chalcopyrite AgGaS2: theory against experiment

### Density
| source | value | notes |
|---|---|---|
| DFT-LDA | 4.893 g/cm³ | calculated |
| HSE06+D3 | 4.81 g/cm³ | calculated |
| r²SCAN+rVV10 | 4.73 g/cm³ | calculated |
| GGA-PBEsol | 4.79 g/cm³ | calculated |
| HSEsol | 4.79 g/cm³ | calculated |
| r²SCANh | 4.67 g/cm³ | calculated |
| r2SCAN meta-GGA | 4.66 g/cm³ | calculated |
| PBE0 | 4.62 g/cm³ | calculated |
| vdW-DF3-opt2 | 4.66 g/cm³ | calculated |
| GGA-PBE | 4.53 g/cm³ | calculated |
| HSE06 hybrid DFT | 4.61 g/cm³ | calculated |
| expt. | 4.58 g/cm³ | - |
| expt. | 4.72 g/cm³ | chalcopyrite, X-ray |
| expt. | 4.702 g/cm³ | 298 K |
| expt. | 4.7 g/cm³ | chalcopyrite, 298 K |

### Bulk modulus
| source | value | notes |
|---|---|---|
| vdW-DF-cx | 68.8 GPa | calculated |
| BLYP | 50.7 GPa | calculated |
| rVV10 | 62.5 GPa | calculated |
| GGA-PBEsol | 72.52 GPa | calculated |
| PET-OMat-S (machine-learned potential) | 60.34 GPa | calculated |
| optB86b-vdW | 65.8 GPa | calculated |
| DFT-LDA | 79.3 GPa | calculated |
| SevenNet-l3i5+D3(BJ) (machine-learned potential) | 67.49 GPa | calculated |
| GGA-PBE | 60.6 GPa | calculated |
| r²SCAN+D4 | 71.2 GPa | calculated |
| PBE0 | 66 GPa | calculated |
| r²SCANh | 69.1 GPa | calculated |
| HSE06 hybrid DFT | 64.7 GPa | calculated |
| r2SCAN meta-GGA | 68 GPa | calculated |
| expt. | 66.8 GPa | - |
| expt. | 67 GPa | chalcopyrite |
| expt. | 60 GPa | give or take 8, by high-pressure x-ray diffraction |

### Young's modulus
| source | value | notes |
|---|---|---|
| OFR2 | 51.8 GPa | calculated |
| BLYP | 56.4 GPa | calculated |
| r2SCAN meta-GGA | 55 GPa | calculated |
| SevenNet-l3i5+D3(BJ) (machine-learned potential) | 39.6 GPa | calculated |
| DFT-LDA | 63.1 GPa | calculated |
| GGA-PBE | 56.9 GPa | calculated |
| SCAN | 54.9 GPa | calculated |
| HSEsol | 63.6 GPa | calculated |
| B3LYP | 61.5 GPa | calculated |
| AM05 | 62.5 GPa | calculated |
| HSE06 hybrid DFT | 60.7 GPa | calculated |
| r²SCANh | 56.5 GPa | calculated |
| vdW-DF2 | 47 GPa | calculated |
| GGA-PBEsol | 59.69 GPa | calculated |
| expt. | 52 GPa | - |